First-principles data

With OFR2, we obtain for Ir2RuSi2(10-11) surface (space group P-3m1, no. 164) (d_slab = 11.4 Å) an electron work function of 4.8 eV.
Calculations on the (010) surface of La2ScTiO6 (space group P21/c) (8.5 Å film) with HSEsol yield a computed band gap E_g of 2.0 eV.
With DFT-r2SCAN, we obtain for MgZn2O3 (space group I-4m2) an a of 3.236 Å and a c lattice constant of 13.56 Å.
With DFT-HSE06, we obtain for a (10-11) thin film of silica (roughly 14 Å in thickness, outermost O sites occupied by S) a conduction band minimum below the vacuum level of 4.9 eV.
With DFT-HSE06, we obtain for ScHfRhCo (space group F-43m) (remark: doubtful: it includes the strain energy of another functional's geometry) a formation enthalpy of -0.9 eV atom⁻¹.
Calculations on Rh3TaTi2 (space group P4/mmm, no. 123) with DFT-HSE06 (remark: doubtful: it includes the strain energy of another functional's geometry) yield a formation enthalpy of -0.8 eV atom⁻¹.
Calculations on a neutral native magnesium interstitial (Mg_{i}) in Mg3MoO6 (space group R-3, no. 148) (cell size N_atoms = 40) with DFT-HSE06 yield a computed largest E_g near the Fermi energy of 2.338 eV, a computed E_LUMO − E_HOMO of 1.505 eV and a cell spin magnetic moment of 2 Bohr magnetons.
Calculations on a neutral oxygen-site vacancy (VO) (site 2 of 4) in GeO8Si2Zn2 (space group P-1, no. 2) (vs. pure elements, 26 atoms/cell) with DFT-PBEsol (remark: doubtful: it relaxed to a cell whose proportions differ from the given one's by over 8%) yield an E_f of 4.8 eV.
Calculations on AsBr2ClSr3 (space group P4/mmm, no. 123) with DFT-r2SCAN yield an a of 6.168 Å and a c lattice constant of 6.274 Å.
With DFT-r2SCAN, we obtain for a neutral zirconium-site vacancy (VZr) in AsPt5Zr (space group P4/mmm, no. 123) (cell size N_atoms = 28) an average outward relaxation of the first-neighbor shell around the defect of -0.034 Å and a largest atomic shift in the host crystal of 0.043 Å.
With DFT-r2SCAN, we obtain for C4Mo2TiZr(010) surface (space group C2/m, no. 12) (d_slab = 6.2 Å) a surface energy per unit area of 3.0 J m⁻².
Calculations on Hg6SSeTe4 (space group Cm, no. 8) with DFT-PBEsol yield a computed band gap E_g of 0.0 eV.
Calculations on lithium on the silicon site (LiSi) in barium disilicide (space group P6/mmm, no. 191) (sublattice concentration 1/24) with HSE12s yield a D(E) averaged from about 0.4 eV below to about 0.4 eV above E_F of 0.379 states/eV per atom.
Calculations on CaSbSc (space group I4/mmm, no. 139) with SevenNet-0 (machine-learned potential) (remark: without LO-TO splitting) yield a maximum zone-center phonon frequency (no LO-TO splitting) of 172 1/cm.
Calculations on a neutral Ge-on-Ta antisite in Ta6AlGe (space group Pm-3) (32-atom cell) with DFT-PBEsol yield a D(E) averaged from about 0.4 eV below to about 0.4 eV above E_F of 0.860 states/eV per atom.
With DFT-r2SCAN, we obtain for Bi2CaMn2(010) surface (space group P21/m, no. 11) (d_slab = 4.0 Å) (remark: not the ground state) a net magnetization of 1.8 μ_B/atom.
With DFT-PBEsol, we obtain for copper on the rhodium site (CuRh) (site 1 of 2) in Al16Rh7Ti6 (space group Fm-3m, no. 225) (sublattice concentration 1/7) a substitution energy E_sub of 1.4 eV.
Calculations on a neutral tantalum-site vacancy (VTa) (site 2 of 2) in PtTa (space group Pmma, no. 51) (supercell of 24 atoms, under tantalum-rich conditions) with DFT-r2SCAN yield an E_f of 2.4 eV.
Calculations on BiNi2O8Sb (space group Imm2, no. 44) with rMS-RPBEl yield a computed band gap E_g of 0.0 eV.
Experimentally, TmVO4 (I41/amd) has a band gap of 3.7 eV (optical measurement). Calculations on zircon-type thulium vanadate with HISS yield a computed band gap E_g of 5.2 eV.
With evGW0@r2SCAN, we obtain for neutral tellurium on the selenium site (TeSe) in Se2Te3Zn5 (space group Imm2, no. 44) (cell size N_atoms = 30) a computed largest E_g near the Fermi energy of 2.246 eV and a computed E_LUMO − E_HOMO of 2.246 eV.
With DFT-HSE06, we obtain for Al2GeS(110) surface (space group I-42d, no. 122) (d_slab = 9.9 Å) a computed minimum direct energy gap of 1.105 eV.
With HLE16, we obtain for scheelite-type lutetium phosphate(001) surface (d_slab = 5.5 Å) an E_vac − E_VBM of 9.0 eV.
With DFT-PBEsol, we obtain for a neutral Ni-on-Si antisite in HfNi4Si2 (space group P42/mnm) (28-atom cell, from the pure elements) an E_f of 2.1 eV.